Computed values

| formula | symmetry | theory | remark | magnetic moment [μB per atom] | measured |
|---|---|---|---|---|---|
| W18O49 | P2/m | rVV10 | - | 0.00 | - |
| BiMnO3 | C2/c | BLYP | in its own antiferromagnetic order | 0.00 | saturation moment per atom = 0.784 μB (monoclinic distorted perovskite, magnetization) |
| calcite-type iron borate | R3̄c, #167 | LAK | in its own antiferromagnetic order | 0.00 | - |
| full-Heusler Ni₂TiIn | - | revPBE | - | 0.00 | - |
| spinel tricobalt tetrasulfide | - | r2SCAN | in its own antiferromagnetic order | 0.00 | - |
| manganese aluminate spinel | Fd3̄m, #227 | MS2 | in its own antiferromagnetic order | 0.00 | - |
| Li₂EuGeS₄ | I4̄2m, #121 | revPBE | in its own antiferromagnetic order | 0.00 | - |
| cubic cobalt diselenide | Pa3̄, #205 | BLYP | - | 0.33 | - |
| CeRu₂Si₂ | I4/mmm, #139 | B3LYP | - | 0.20 | - |
| B2 iron monoaluminide | - | r2SCAN | in its own antiferromagnetic order | 0.00 | - |
| Y₅Pb₃ | P6₃/mcm, #193 | revPBE+D3 | - | 0.00 | - |
| filled skutterudite LaOs₄Sb₁₂ | - | PBE0 | - | 0.04 | - |
| Co3Sn2S2 | R-3m | OFR2 | - | 0.14 | saturation moment per atom = 0.1412 μB (single crystal, 50 K, saturation magnetisation from M-H loop) |
| A15 vanadium-gallium | Pm3̄n, #223 | r²SCAN+rVV10 | in its own antiferromagnetic order | 0.00 | - |
| C15 HfMo₂ | - | BLYP | - | 0.00 | - |
| Ti₃GeC₂ MAX phase | - | revPBE | - | 0.00 | - |
| CeOs4P12 | Im-3 | r²SCANh | in its own antiferromagnetic order | 0.00 | - |
| TiFe | Pm3̄m, #221 | revPBE+D3 | - | 0.00 | - |
| tetragonal Heusler Rh₂FeSn | - | PBE+D3 | - | 0.96 | saturation moment per atom = 0.925 μB |
| B2 cobalt aluminide | Pm3̄m, #221 | vdW-DF-cx | - | 0.00 | - |
| MgCu2-type GdAl₂ | - | r²SCAN+D4 | - | 2.52 | saturation moment per atom = 2.37 μB (printed per Gd atom) |
| cubic perovskite potassium cobalt fluoride | - | r²SCAN+D4 | in its own antiferromagnetic order | 0.00 | - |
| MnGeAs2 | I-42d | PBE+D3 | in its own antiferromagnetic order | 0.00 | - |
| D8₈ Mn₅Si₃ | - | r2SCAN | - | 1.75 | - |
| LuFe₂O₄ | R3̄m, #166 | PBE+D3 | D3 may have made this false; in its own antiferromagnetic order | 0.00 | saturation moment per atom = 0.4143 μB (charge-ordered layered rhombohedral-derived, magnetisation) |
| SrFe₂As₂ (Sr-122) | I4/mmm, #139 | BEEF-vdW | in its own antiferromagnetic order | 0.00 | - |
| CeIn3 | Pm-3m | BLYP | in its own antiferromagnetic order | 0.00 | - |
| YbP | Fm-3m | BEEF-vdW | - | 0.00 | - |
| β-triniobium octabromide | - | PBEsol | - | 0.00 | - |
| alpha-scandium | - | rev-vdW-DF2 | - | 0.00 | - |
| WAl₄ | Cm, #8 | r²SCAN+D3 | - | 0.00 | - |
| CrF₃ (chromium(III) fluoride) | R3̄c, #167 | r²SCAN0 | in its own antiferromagnetic order | 0.00 | - |